compound  space group  method  remark  atomic volume [Å^3/atom]  expt.
Pd2ZnSi2  C2/m  HSE12  -  15.9  -
orthorhombic calcium zirconate  Pnma  DFT-PBEsol  -  12.7  volume 12.87 Å³/atom (diffraction)
AlGaSiO5  Cmc21  DFT-PBEsol  -  9.7  -
Ti5MoZn4  P4/mmm  DFT (r2SCAN)  -  15.4  -
Ni₂CuIn₂  P3̄m1  DFT (r2SCAN)  -  15.8  -
Ru₂AlSi  P4/mmm  DFT (r2SCAN)  -  12.7  -
Sn₂Te₃  Pnma  rev-vdW-DF2  -  32.2  -
Ta₂Ni₄AlGe₅  I4/mmm  DFT-PBEsol  -  13.6  -
Ir₄Al₂InSn₃  Pm  hybrid DFT (HSE06)  -  18.0  -
Al₂InB₃P₃Sb₃  P31m  DFT (r2SCAN)  -  20.2  -
ZnTe (zinc telluride)  C222  Stillinger-Weber (force field)  doubtful: it relaxed to a cell whose proportions differ from the given one's by over 8%  26.8  ZnTe (F-43m): volume 28.22 Å³/atom (diffraction)
ScTiRu₆B  F4̄3m  DFT-PBEsol  -  13.6  -
Li₃Ag₂Cu  Amm2  PET-MAD-S 1.6 (machine-learned potential)  -  15.0  -
LiZrPtGa  F4̄3m  PET-OMAD-S+D3(BJ) (machine-learned potential)  -  14.9  -
FeNi₂  Cmcm  DFT (r2SCAN)  -  11.0  -
ScZrIn  I4mm  MACE-MPA-0 (machine-learned potential)  doubtful: it relaxed to a cell whose proportions differ from the given one's by over 8%  22.8  -
Cs₂InBr₅  P4/mmm  hybrid DFT (HSE06)  -  42.8  -
AgAlS₂ (silver aluminum sulfide)  Fdd2  PET-OMAD-S (machine-learned potential)  -  20.7  AgAlS2 (P3m1): volume 18.14 Å³/atom (diffraction)
BaSr₂Te₃  C2/c  DFT (r2SCAN)  -  39.8  -
SrTcO₃  C2/m  hybrid DFT (HSE06)  -  15.0  -
BeMgGe₂N₄  Ama2  DFT (r2SCAN)  -  10.5  -
Sr₂YTaO₆ (strontium yttrium tantalate)  I4/m  hybrid DFT (HSE06)  -  14.1  Sr2YTaO6 (P21/c): volume 14.04 Å³/atom (293 K, diffraction)
Ba₂RaAl₃Si₃H₃  R3  hybrid DFT (HSE06)  -  21.4  -
CoPt₄Ni₄  I4/mmm  DFT (r2SCAN)  -  13.0  -